{"formula": "Sc2AlN3", "sg": "Immm", "xc": "DFT-HSE06", "calculated VBM–CBM gap [eV]": 1.6}
{"formula": "ordered Mg0.25Hg0.75O", "sg": "Pm", "xc": "HSEsol", "remark": "doubtful: the step to a band edge, which was taken from another method's bands, may not hold here", "calculated VBM–CBM gap [eV]": 0.0}
{"formula": "lithium gallium ditelluride (LiGaTe2)", "sg": "P4/mmm", "xc": "DFT-PBEsol", "calculated VBM–CBM gap [eV]": 0.0, "experiment": "LiGaTe2 (chalcopyrite, I-42d): band gap = 2.31 eV"}
{"formula": "HfSnS4", "sg": "I-4m2", "xc": "DFT-PBE", "calculated VBM–CBM gap [eV]": 0.9}
{"formula": "aluminum orthotantalate (AlTaO4)", "sg": "C2/m", "case": "-3% (001) biaxial strain, out-of-plane dimension fixed", "xc": "HSE06@PBE", "calculated VBM–CBM gap [eV]": 6.1}
{"formula": "MgZn5O6", "sg": "Cm", "case": "-3% uniaxial strain along [100]", "xc": "WC", "calculated VBM–CBM gap [eV]": 1.1}
{"formula": "HfGeSi2O8", "sg": "I-4m2", "case": "+2% (110) biaxial strain, out-of-plane dimension fixed", "xc": "HSE06@PBE", "calculated VBM–CBM gap [eV]": 2.7}
{"formula": "CoCrS2Br2", "case": "sheet, -1.6% biaxial strain in its plane", "xc": "DFT-PBEsol", "calculated VBM–CBM gap [eV]": 0.0}
{"formula": "BaMn2SnO6", "sg": "P4/mmm", "xc": "DFT-PBEsol", "calculated VBM–CBM gap [eV]": 0.0}
{"formula": "Si2GeO6", "sg": "C222", "case": "-1.6% biaxial strain in the (001) plane", "xc": "PBE0@PBE", "calculated VBM–CBM gap [eV]": 7.3}
{"formula": "Na2WO4", "sg": "Fd-3m", "case": "+1.6% biaxial strain in the (001) plane", "xc": "DFT-r2SCAN", "calculated VBM–CBM gap [eV]": 5.4}
{"formula": "Pd2B", "sg": "I4/mcm", "xc": "DFT-PBEsol", "calculated VBM–CBM gap [eV]": 0.0}
{"formula": "orthorhombic silicon(IV) sulfide", "xc": "PBE+D2", "calculated VBM–CBM gap [eV]": 2.6}
{"formula": "In3Al2P5", "sg": "Imm2", "xc": "DFT-r2SCAN", "calculated VBM–CBM gap [eV]": 1.9, "experiment": "In3Al2P5 (alloy, P63mc): band gap = 2.23 eV (nanostructure, 300 K, photoluminescence)"}
{"formula": "PbZnSSe", "sg": "P3m1", "xc": "DFT-PBEsol", "calculated VBM–CBM gap [eV]": 0.7}
{"formula": "ordered In0.5Al0.5N", "sg": "Pmn21", "xc": "DFT-HSE06", "calculated VBM–CBM gap [eV]": 2.2, "experiment": "In0.5Al0.5N (alloy, wurtzite, P63mc): optical gap = 2.56 eV (film, sputtered on sapphire, degenerate n-type 10^20-10^21 cm-3, Burstein-Moss shifted)"}